Li2CdSiS4 in #82 | PBE | calculated direct band gap: 3.265 eV [measured: Li2CdSiS4 (orthorhombic, Pmn21): band gap 3.76 eV]
ordered Al0.5Ga0.5N in #156, at the lattice parameters of AlInN2 | PBE+SOC | calculated direct band gap: 1.523 eV
ordered SnS1.25Se0.75 in #160, uniaxially strained by -1.5% along [1-100] | HSE06@PBE | calculated direct band gap: 1.298 eV [measured: unstrained SnS1.25Se0.75 (alloy, P-3m1): optical gap 1.71 eV (300 K, piezoreflectance)]
ordered InP0.5As0.5 in #115 | PW91 | calculated direct band gap: 0.255 eV
Ge2STe in Pm | GLLB-SC | calculated direct band gap: 0.709 eV
CdZnF4 in Cmmm, at 9 GPa | GW (G₀W₀@PBE) | calculated direct band gap: 6.207 eV
Sn6C5Ge in P31m | HSE06 | calculated direct band gap: 0.867 eV
Sn3Si2GeSe12 in #3, 2.5 GPa | PBEsol | calculated direct band gap: 0.731 eV
NaNbO3 (sodium niobium oxide) in #160 | GW (G₀W₀@LDA) | calculated direct band gap: 5.093 eV [measured: NaNbO3 (Pbcm): smallest direct gap 4.45 eV (295 K, spectroscopic ellipsometry)]
wurtzite InN in P63mc | HSE06 | calculated direct band gap: 0.750 eV [measured: band gap 0.7 eV (300 K, direct)]
4H-silicon carbide in #186 | GW (G₀W₀@PBE) | calculated direct band gap: 4.314 eV [measured: SiC (cubic, F-43m): smallest direct gap 6.0 eV (300 K)]
BaCdPF in P4/nmm | WC | calculated direct band gap: 1.085 eV
BiSbTe3, sheet | HSE06 (remark: doubtful) | calculated direct band gap: 1.444 eV
Ag3SCl in #146 | HSE06@PBE | calculated direct band gap: 1.901 eV
LiScAs2O7 in #5 | GLLB-SC | calculated direct band gap: 6.530 eV
BaPb3S2Se2 in #166 | PBE+SOC | calculated direct band gap: 0.526 eV